First-principles data

PBE+D3(BJ) gives MoSTe in No. 164 ((0001) in-plane biaxial strain of -0.8%) an elastic strain energy of 1.904 meV/atom and an average in-plane normal stress (+ tensile, − compressive) of -1.738 GPa. DFT-PBEsol gives HfSiO₄ in No. 3 (remark: doubtful) an E_form of -3.1 eV atom⁻¹. Measurements on HfSiO4 (I41/amd) find a formation enthalpy of -2050 kJ/mol (powder, 298 K, drop solution calorimetry). optB88-vdW gives ordered Ge₀.₀₆₂₅Si₀.₉₃₇₅ in No. 38 (biaxially strained by +1.5% in the (010) plane, cell otherwise fixed) a harmonic average of the effective mass of holes over crystal directions of 0.221 m_e. LAK predicts that Pd6GeSi2 in P-62m (+1.5% uniaxial strain along [11-20]) has a density of states within about 0.2 eV of the Fermi energy of 0.240 states/eV per atom. revPBE gives Sr₂OI₂ in No. 65 a calculated minimum direct band gap of 2.870 eV. DFT (LDA) gives La₂YNbO₇ (lanthanum yttrium niobium oxide) in No. 40 a lattice constant a of 7.619 Å, a unit-cell parameter b of 7.358 Å, a unit-cell parameter c of 10.70 Å, a mass density of 6.332 g/cm^3 and a mean distance to the closest neighbouring atom of 2.096 Å. PET-OMat-S (machine-learned potential) gives Ti2Ni2Cu2Al9 in P3m1 a single-crystal elastic constant C44 of 58.69 GPa, a Poisson's ratio (Voigt–Reuss–Hill average) of 0.277, a longitudinal sound speed in the polycrystalline material of 6.531 km s⁻¹, a vt (polycrystal) of 3.626 km s⁻¹ and a Debye temperature from elastic wave velocities of 480.6 K. SevenNet-l3i5 (machine-learned potential) predicts that CaTaO₃ (calcium tantalum oxide) in No. 221 (under uniaxial strain of +0.75% in the [110] direction) has an elastic strain energy of 0.176 meV/atom and a uniaxial stress σ (positive in tension) of 0.589 GPa. DFT-r2SCAN gives Mo₄FeS₈ (molybdenum iron sulfide) in No. 216 a total magnetic moment per atom of 0.3 μB/atom. optB88-vdW gives ScGe₂SbSe₅ in No. 156 (uniaxially strained by +3% along [1-100], zero transverse strain) a calculated minimum direct band gap of 0.685 eV. PET-OMAD-S (machine-learned potential) predicts that ordered Mg₀.₅Zn₀.₅O in No. 187 (under uniaxial strain of +0.8% in the [0001] direction) has a lowest zone-centre optic mode frequency (negative when imaginary) of 193.3 cm⁻¹. DFT-PBEsol predicts that Sb₆TeSe₅ in No. 156 (remark: doubtful: it includes the strain energy of another functional's geometry) has an E_form of -0.2 eV atom⁻¹. revPBE predicts that wurtzite CdTe in P63mc has a lowest zone-centre optic mode frequency (negative when imaginary) of 29.13 cm⁻¹. PET-MAD-S 1.6 (machine-learned potential) predicts that SnSi₃CGe₃ in No. 8 (under uniaxial strain of +0.75% in the [010] direction) has a cell volume per atom of 20 Å³/atom. HSE06@PBE predicts that LuHgAlC2 in P-4m2 has a calculated bandgap of 0.7 eV. DFT-PBE predicts that Ba₃SiO in No. 221 (remark: doubtful) has a longitudinal sound speed in the polycrystalline material of 3.905 km s⁻¹, a vt (polycrystal) of 2.291 km s⁻¹ and a Debye temperature from elastic wave velocities of 238.5 K. WC predicts that InAlNSb in No. 160 (remark: doubtful) has a mean magnitude of the group velocity on the Fermi surface of 3.980 10⁵ m/s. DFT-PBE predicts that KF (potassium fluoride) in No. 225 ((111) in-plane biaxial strain of +1.2%) has a total (electronic + ionic) dielectric constant of 7. In experiments on unstrained KF (NaCl type, Fm-3m), the static permittivity is 5.5 (infrared reflectivity oscillator fit). DFT-PBE predicts that HfZr in P-6m2 (-1% biaxial strain in the (0001) plane) has a density of states within about 0.2 eV of the Fermi energy of 0.901 states/eV per atom and a mean magnitude of the group velocity on the Fermi surface of 3.053 10⁵ m/s. DFT-r2SCAN predicts that beta-Co has a density of states within about 0.2 eV of the Fermi energy of 0.646 states/eV per atom, a mean magnitude of the group velocity on the Fermi surface of 5.414 10⁵ m/s, a near-EF spin polarization of -61.06 %, a shear modulus (VRH average) of 110.8 GPa, a polycrystalline Young's modulus (Hill) of 283.7 GPa and a single-crystal elastic constant C11 of 291.6 GPa. As measured, Co (Fm-3m) has a Young's modulus of 199.7 GPa (β (fcc), 298 K) and a C11 of 225 GPa (298 K). As measured, Co (P63/mmc) has a shear modulus of 79 GPa. DFT-PBEsol predicts that ScTaO₄ (scandium tantalum oxide) in No. 4 (biaxially strained by +4.5% in the (100) plane, cell otherwise fixed) (remark: doubtful) has an average electron effective mass of 2.34 m_e. DFT-PBE gives K₂Ni₁₂As₇ (potassium nickel arsenide) in No. 174 a total magnetic moment per atom of 0.0 μB/atom. DFT-PBE gives K₂HgSnCl₆ (potassium mercury tin chloride) in No. 123 a density of states within about 0.2 eV of the Fermi energy of 0.070 states/eV per atom. DFT-r2SCAN gives CaScSi (calcium scandium silicide) in No. 129 (remark: doubtful: it includes the strain energy of another functional's geometry) an E_form of -0.6 eV atom⁻¹.